[DFT-PBEsol] tetragonal intermetallic Pd₂Ni (space group I4/mmm), +3% [001] uniaxial strain, lateral dimensions fixed: magnetic moment = 0.47 μB/atom
[DFT-HSE06] tetragonal lanthanum niobate (space group I4₁/amd): formation energy = -3.22 eV/atom
[DFT-HSE06] tetragonal intermetallic WPt₂Ni (space group I4/mmm), lattice fixed to that of WRu₂Ni: calculated bandgap = 0.00 eV
[DFT-r2SCAN] ZrTi2AlB (space group P4/mmm): formation energy = -0.43 eV/atom
[DFT-PBEsol] rhombohedral copper tin chloride (Cu₂SnCl₆) (space group R3), (0001) biaxial strain, ε = -1.5%: calculated minimum direct band gap = 0.781 eV
[AM05] trigonal Al₃B₃As₄Sb₂ (space group P3m1), (0001) biaxial strain, ε = +1.5% (remark: doubtful: the k-mesh, or the interpolation on it, may be too coarse): cell volume per atom = 20.2 A^3/atom
[DFT-PBEsol] trigonal intermetallic RuCu₂Ag (space group P3m1): stiffness matrix element C13 = 109.2 GPa, stiffness matrix element C33 = 284.2 GPa, stiffness matrix element C44 = 46.57 GPa, VRH Poisson's ratio = 0.356, v_L (polycrystal) = 5.016 km/s, S-wave velocity of the polycrystalline material = 2.371 km/s
[DFT-r2SCAN] monoclinic La₄Si₃GeO₁₄ (space group Pm) (remark: without LO-TO splitting): top zone-centre optical mode = 1006 cm^-1
[DFT-PBEsol] rhombohedral PdCo₃GeSi₃ (space group R3): lowest Γ-point phonon frequency excluding acoustic modes (imaginary reported as negative) = 131.9 cm^-1
[DFT-PBEsol] tetragonal SnSi₆C₇ (space group I4̄m2): shear modulus (VRH average) = 162.5 GPa, Hill Young's modulus E_H = 386.6 GPa, stiffness matrix element C11 = 463.3 GPa, stiffness matrix element C12 = 28.30 GPa, stiffness matrix element C13 = 132.4 GPa
[HISS] cubic titanium manganese rhodium germanide (TiMnRhGe) (space group F4̄3m) (remark: without LO-TO splitting): top zone-centre optical mode = 299 cm^-1
[DFT-r2SCAN] Ba2ScBiO6 (space group R-3) (remark: doubtful: the cell is unstable against strain in DFT): incompressibility = 138 GPa
[MACE-MPA-0 (machine-learned potential)] tetragonal intermetallic CaTiCu₂ (space group P4/mmm): incompressibility = 66 GPa
[vdW-DF3-opt2] orthorhombic lanthanum palladium gallium silicide (LaPdGa₂Si) (space group Imm2): near-Fermi-level density of states (DOS, window half-width ≈ 0.2 eV) = 0.263 states/eV per atom
[PET-OMAD-S (machine-learned potential)] tetragonal LaRh₂GeP (space group I4mm): stiffness matrix element C44 = 80.25 GPa, VRH Poisson's ratio = 0.276, v_L (polycrystal) = 5.034 km/s, S-wave velocity of the polycrystalline material = 2.802 km/s, θ_D^el = 359.9 K
[PET-OMat-S+D3(BJ) (machine-learned potential)] tetragonal ordered Ga₀.₂Al₀.₈N (space group I4/m), at p = 8 GPa: average κ_L at 300 K = 35.90 W m-1 K-1, κ_L (⊥ c, 300 K) = 33.53 W m-1 K-1, c-axis component of the lattice thermal conductivity tensor at 300 K = 40.64 W m-1 K-1, average κ_L at 300 K (isotopically pure) = 36.21 W m-1 K-1
[DFT (LDA)] monoclinic Ca₂N₂S (space group C2/c): formation energy = -1.43 eV/atom
[DFT-r2SCAN] tetragonal intermetallic MgYZn₂Hg (space group I4̄m2): near-Fermi-level density of states (DOS, window half-width ≈ 0.2 eV) = 0.528 states/eV per atom
[SOGGA] Zr2Ni2Sn (space group Cmmm): cell volume per atom = 17.0 A^3/atom [observed: Zr2Ni2Sn (P4/mbm): volume = 17.05 Å³/atom (diffraction)]
[DFT-HSE06] NaMnCl3 (space group R-3): magnetic moment = 1.00 μB/atom
[PBEsol+D3(BJ)] orthorhombic Hg₂CdSeTe₂ (space group Imm2), at p = 3 GPa: calculated bandgap = 0.00 eV
[r²SCAN+D3(BJ)] B2Cl3I3 (space group P-6), at 0.5 GPa: cell volume per atom = 32.8 A^3/atom
[DD-RSH-CAM] monoclinic ZrTi₂Se₃H₃I₃ (space group Cm): calculated bandgap = 1.82 eV
[DFT-PBEsol] orthorhombic ordered GaP₀.₂₅Sb₀.₇₅ (space group Cmmm): incompressibility = 69 GPa
[r²SCAN+D3(BJ)-ATM] BaInO6I (space group P312): calculated minimum direct band gap = 3.071 eV
[PET-OMAD-S (machine-learned potential)] Zr2AlN (space group R-3m): cell volume per atom = 16.1 A^3/atom
[HISS] tetragonal ordered CdS₀.₅Se₀.₅ (space group I4₁/amd), (001) plane strained biaxially by +1.5%, remaining dimensions unchanged: calculated minimum direct band gap = 1.804 eV, strain-induced change in total energy = 5.149 meV/atom, avg. in-plane stress (+ = tension) = 2.460 GPa
[DFT-r2SCAN] hexagonal niobium zinc aluminum nitride (Nb₄ZnAlN₂) (space group P6̄m2): cell volume per atom = 14.0 A^3/atom
[HSE03] SOCl2 (space group P21/m), at 4 GPa: calculated minimum direct band gap = 4.295 eV
[MACE-MPA-0 (machine-learned potential)] rhombohedral nickel metasilicate (space group R3̄), under uniaxial strain of -2.25% in the [0001] direction: strain-induced change in total energy = 4.574 meV/atom, uniaxial stress (tension positive) = -7.151 GPa
[DFT-PBEsol] tetragonal In₄GaNAs₄ (space group I4̄): incompressibility = 68 GPa
[SCAN+rVV10] trigonal CsKBaMnBr₆ (space group P3m1) (remark: doubtful): directionally averaged hole effective mass (harmonic mean) = 2.515 mₑ